First-principles data

According to r2SCAN+SOC, IrAl₃ (P6₃/mmc) ((0001) biaxial strain, ε∥ = -4.5%, ε⊥ = 0) has a density of states within about 0.2 eV of the Fermi energy of 0.202 states/eV per atom, a strain energy Es of 101.8 meV atom⁻¹ and a mean in-plane stress (negative in compression) of -26.58 GPa. At the DFT (LDA) level, rock-salt NaBr (Fm-3m) shows an average volume per atom of 24.6 Å³ per atom. Measurements on NaBr (Fm-3m) find a volume of 26.64 Å³/atom (diffraction). At the DFT (PBEsol) level, Ti2CGe MAX phase (P63/mmc) shows a phonon-limited in-plane resistivity ρab at 300 K of 14.95 uOhm cm, a c-axis ρe-ph at 300 K of 18.88 uOhm cm, an EPC constant λ of 0.321 and an average distance an electron travels between collisions at 300 K of 8.756 nm. In experiments on it, the resistivity is 30 μΩ cm (211 MAX phase, 300 K). At the DFT (PBE) level, zinc-blende SiC (ε_[001] = -1%, uniaxial) shows a direction-averaged hole mass mh (harmonic mean) of 0.496 m0, a strain energy Es of 1.050 meV atom⁻¹ and a longitudinal stress in uniaxial tension (+) or compression (−) of -3.182 GPa. In the lab, unstrained SiC (3C, F-43m) shows a hole mass of 0.45 m_e. At the PET-MAD-S 1.6 (machine-learned potential) level, WMoGeSi (P3m1) shows a K0 of 202 GPa. At the DFT (PBEsol) level, NaZnSb (P4/nmm) (3 GPa) shows a lattice parameter a of 4.301 Å, a c of 7.164 Å, a volumetric mass density of 5.267 g/cm^3, a mean nearest-neighbour distance of 2.831 Å, a minimum first-shell coordination distance d_min of Sb of 2.711 Å and a maximum distance from Sb to its first-shell neighbors of 2.711 Å. Experiment gives NaZnSb (tetragonal PbClF (Cu2Sb) type, P4/nmm) at ambient pressure a = 4.42, c = 7.478 Å (single crystal, 173 K, single-crystal X-ray diffraction). At the DFT (r2SCAN) level, GaAlN2 (P4/mmm) (-3% uniaxial strain along [001], other dimensions held) shows a strain energy Es of 11.84 meV atom⁻¹ and a longitudinal stress in uniaxial tension (+) or compression (−) of -14.83 GPa. At the DFT (PBE) level, Ru₂CuAl (Fm-3m) shows a computed bandgap energy of 0.00 eV. According to PW91, L12 LuAl₃ (remark: doubtful) has an average vF of 7.534 10⁵ m/s. According to GW (G0W0 from PBE), cubic InP (F-43m) (4 GPa) has a computed bandgap energy of 1.62 eV. In experiments on InP (sphalerite, F-43m) at ambient pressure, the band gap is 1.35 eV (at Γ). According to DFT (PBEsol), rhombohedral KNbO₃ (R3m) has an average volume per atom of 12.8 Å³ per atom. In experiments on KNbO3 (P4mm), the volume is 12.98 Å³/atom (diffraction). At the WC level, GaAlBAs₃ (P3m1) (ε_biax = +1% in the (11-20) plane) shows an average volume per atom of 20.1 Å³ per atom. At the HSE06@PBE level, cubic Ca₃PCl₃ shows a computed bandgap energy of 2.87 eV. According to EAM (force field), fcc Au (ε_biax = -1% in the (001) plane) has an average volume per atom of 16.9 Å³ per atom. In experiments on unstrained Au (Fm-3m), the volume is 16.88 Å³/atom (293 K, diffraction). According to hybrid DFT (HSE06), antifluorite Li₂Te (4.5 GPa) has a computed Eg (direct) of 4.568 eV. According to PET-OMAD-S (machine-learned potential), TaCu2Ga (Fm-3m) has an average volume per atom of 13.6 Å³ per atom. At the LAK level, cubic CaF₂ (16 GPa) shows a computed Eg (direct) of 8.824 eV. Experimentally, CaF2 (Fm-3m) at ambient pressure has a smallest direct gap of 12.1 eV (far-UV reflectance). At the PBE+SOC level, L10 AuCu shows a density of states within about 0.2 eV of the Fermi energy of 0.283 states/eV per atom and an average vF of 9.367 10⁵ m/s. At the DFT (PBEsol) level, BiGaN2 (P-4m2) shows an average volume per atom of 15.4 Å³ per atom. According to DFT (r2SCAN), GaCu (P3m1) has a basal-plane ρλ of 7.297 10⁻¹⁶ Ω m² and a c-axis resistivity–mean free path product of 8.995 10⁻¹⁶ Ω m². At the DFT (PBEsol) level, NiCu₂Ag (P4/mmm) (using the NiCu₂Zn cell parameters) shows a mean nearest-neighbour distance of 2.504 Å and an average distance from the Ag site to its 12 nearest neighbors of 2.529 Å. At the PET-MAD-S 1.6 (machine-learned potential) level, calcite-type InBO₃ shows a mean κ_lat (T = 300 K) of 15.64 W m⁻¹ K⁻¹, a κph(300 K) perpendicular to the c axis of 15.23 W m⁻¹ K⁻¹, a κL,c(300 K) of 16.48 W m⁻¹ K⁻¹ and a direction-averaged lattice contribution to the thermal conductivity at 300 K with every element isotopically pure of 15.80 W m⁻¹ K⁻¹. At the PET-OMAD-S (machine-learned potential) level, ordered Mg₂Sn₀.₂₅Si₀.₇₅ (Pm-3m) shows a shear modulus (VRH average) of 35.56 GPa, an E_VRH of 86.33 GPa, an ω_max(Γ) of the simulation cell of 317.0 1/cm, a ΔH_mix relative to Mg₂Si (Fm-3m) and Mg₂Sn (Fm-3m) of 13.70 meV atom⁻¹, a Poisson's ratio (Hill) of 0.214 and a polycrystalline longitudinal elastic wave velocity vl of 6.269 km/s. According to HSE03, LaLuO3 (P-6m2) has a computed Eg (direct) of 3.236 eV. When LaLuO3 (perovskite, Pnma) is measured, the optical gap is 5.6 eV.